Simulation summary

Q: What does DFT (r2SCAN) give for the (114) KMnTe2 surface in I-4m2?
A: The work function Φ is 4.44 eV.

Task: estimate the DFT (r2SCAN) result for the (101) YTcRu surface in Ima2.
Answer: E_surf 2.07 J/m²

Task: estimate the HSE06+D3 result for In2GaSiSe3 in P-3m1.
Answer: ΔHf -0.52 eV per atom

Q: What does anisotropic Eliashberg theory in r2SCAN give for Pd3Bi5Te in P3m1?
A: The r2SCAN superconducting critical temperature from the anisotropic Eliashberg equations is 0.4 K.

Q: What does r2SCAN+rVV10 give for Bi2Nb3Te5 in P1?
A: The total magnetic moment per atom is 0.00 μB per atom.

Task: estimate the DFT (r2SCAN) result for the (0001) surface of Cs5SiAs3 in P-62m.
Answer: ionization energy 1.32 eV

Q: What does Boltzmann equation in the hybrid HSE06 give for BiMgSbTeO8 in C2 (temperature: 300)?
A: The average lattice thermal conductivity at 300 K from the Boltzmann transport equation (HSE06) is 5.71 W m⁻¹ K⁻¹, the smallest eigenvalue of the HSE06 κl tensor at 300 K is 3.90 W m⁻¹ K⁻¹, the κL,max/κL,min (HSE06, 300 K) is 2, the mode-averaged phonon linewidth normalized by frequency at 300 K with the HSE06 hybrid functional is 1.3 % and the ratio of coherences' conductivity κC to total lattice thermal conductivity at 300 K (Boltzmann equation, HSE06) is 6.69 %.

Task: estimate the r2SCAN, for the best-conducting or the mean polarisation result for Y2Au6Cd in I4/mmm (wavelength: 633, thickness: 10) (remark: above a zero of ε1 at 3.37 eV that is too damped to count).
Answer: lowest plasmon energy (best-conducting or mean polarization) 10.67 eV

Q: What does Boltzmann equation in r2SCAN+rVV10 give for HfSeS2 in P21/m (temperature: 300)?
A: The isotropic average of the lattice thermal conductivity tensor at 300 K (Boltzmann transport, r2SCAN meta-GGA) is 10.39 W m⁻¹ K⁻¹, the smallest principal value of the lattice thermal conductivity tensor at 300 K from r²SCAN with van der Waals interactions is 1.47 W m⁻¹ K⁻¹, the highest-to-lowest directional ratio of lattice thermal conductivity κl at 300 K obtained by solving the BTE with r2SCAN force constants is 14.31, the mean phonon Γ/ω (r2SCAN+vdW, 300 K) is 1.0 % and the r2SCAN BTE coherent share of κ_lat at 300 K is 1.00 %.

Task: estimate the the Boltzmann equation for a metal (r2SCAN, scaled by Ziman's formula, with PBEsol's spin-orbit correction) result for TaVC in P3m1 (spin-orbit: if heavy).
Answer: phonon-limited resistivity at 77 K from the Ziman formula (r2SCAN, including any spin-orbit correction) 2.80 micro-ohm cm

Q: What does hybrid DFT (HSE06) give for Bi2O2(TeO3) in C2/c?
A: The calculated energy gap is 3.21 eV.
Experiment gives Bi2O2(TeO3) (Aem2) a band gap of 3.21 eV.

Q: What does DFT (r2SCAN) give for the (10-10) surface of Bi2In2Ga3SnO11 in P3m1 (remark: perhaps lowered by a distortion)?
A: The E_surf is 0.38 J/m².

Task: estimate the DFT (r2SCAN) result for PaHf in P4/mmm.
Answer: bulk modulus B0 94 GPa

Task: estimate the hybrid DFT (HSE06) result for Sr5CaO6 in C2/m.
Answer: calculated minimum vertical gap between the valence and conduction bands 4.95 eV

Q: What does hybrid DFT (HSE06) give for Li3Sc4Ni4Zn3Sb7 in R3?
A: The calculated energy gap is 0.09 eV.

Q: What does a photodiode's simulation (drift-diffusion, with HSE06's gap and AMSET on r2SCAN's bands) give for CdGeSe3 in C222 (wavelength: 470, thickness: 500, diameter: 20, bias: 1.2, gap: HSE06, bands: semilocal)?
A: The photodiode 3 dB bandwidth is 25.18 GHz, the photodiode quantum efficiency (QE) at 470 nm is 99 %, the product of 3 dB bandwidth and QE is 24.90 GHz and the saturation photocurrent per unit area is 4147.9 A/cm².

Q: What does G0W0 with spin-orbit coupling give for Na2Li2Ca8BiSb3O4 in Pmmm?
A: The calculated energy gap is 1.45 eV.

Task: estimate the DFT (r2SCAN) result for the (041) YNiAl2 surface in Cmcm (nonmagnetic calculation).
Answer: work function Φ 3.73 eV

Q: What does r2SCAN, averaged at 300 K, over all directions give for antifluorite Li2S in Fm-3m?
A: The average hole effective mass is 1.17 m_e.

Task: estimate the DFT (r2SCAN) result for the (110) Sn3WO6 surface in C2/m.
Answer: E_surf 0.27 J/m²

Task: estimate the DFT (r2SCAN) result for Al2BC in P3m1.
Answer: total magnetic moment per atom 0.00 μB per atom

Task: estimate the hybrid DFT (HSE06) result for Rb2As3 in Fmmm.
Answer: calculated energy gap 0.94 eV

Task: estimate the r2SCAN+U result for Zr2WO6 in P42/nmc (remark: the magnetic order is undecided).
Answer: largest atomic magnetic moment 1.08 μ_B, magnetic polarization J 0.24 T and lowest energy among non-FM spin configurations, referenced to FM 0.0 meV per magnetic atom

Q: What does DFT (r2SCAN) give for BaMgZnS3 in Pmn21?
A: The highest piezoelectric coupling k² for thickness-longitudinal vibration is 5.9 %, the piezoelectric charge coefficient d33 along the direction of its maximum is 19.0 pC/N, the maximum longitudinal piezoelectric stress coefficient is 0.64 C/m2, the largest transverse piezoelectric stress coefficient e31,f of a film clamped in plane is 0.89 C/m2, the largest g33 over all crystal orientations is 177.2 mV m/N and the maximum piezoelectric energy-harvesting FOM (e31,f)²/(ε_0ε_r) is 8.7 GPa.

Q: What does r2SCAN+rVV10 give for Mn6Al6Si5 in I4/mmm?
A: The density is 5.13 g/cm³, the energy above the convex hull of competing phases is 45 meV atom⁻¹, the cohesive energy Ec is 4.26 eV per atom and the DOS at the Fermi level is 0.12 per eV per atom.

Task: estimate the r2SCAN with the gap of HSE06, with independent particles result for orthorhombic LuAlO3.
Answer: largest principal static electronic refractive index n(0) 1.93 and E0 (Wemple-DiDomenico model) 12.2 eV

Q: What does r2SCAN+U give for Ag2NiTeO5 in C2/m?
A: The V/N is 13.9 Å^3/atom.

Task: estimate the strained cells' levels (r2SCAN, without spin-orbit coupling) result for TiAuTl in F-43m (temperature: 600, bands: hse06, carriers: electrons, doping: 19).
Answer: electron DP constant 1.3 eV

Task: estimate the hybrid DFT (HSE06) result for CoTa9O24 in P1.
Answer: calculated energy gap 3.72 eV

Q: What does r2SCAN+rVV10 give for AgGaGeSe4 in I-4?
A: The modulus of elasticity in shear is 16 GPa and the Young's modulus is 42 GPa.

Task: estimate the DFT (r2SCAN) result for Pt4ZnSi3 in Pmn21.
Answer: r2SCAN electron-phonon resistivity at 300 K in the lowest-resistivity direction 27.82 micro-ohm cm, r2SCAN electrical resistivity anisotropy ratio (max/min) 2.71, r2SCAN electron-phonon resistivity at 77 K in the Ziman approximation 8.77 micro-ohm cm, phonon-limited (1/ρ)(dρ/dT) at T = 300 K from r2SCAN 0.358 % per K, Drude mean free time of electrons at 300 K from the r2SCAN functional 12.7 fs and r2SCAN plasma frequency 2.87 eV

Q: What does DFT (PBEsol) give for CrB2 in R-3m?
A: The bulk modulus B0 is 300 GPa.
Experiment gives CrB2 (P6/mmm) a bulk modulus of 230 GPa (powder, high-pressure X-ray diffraction).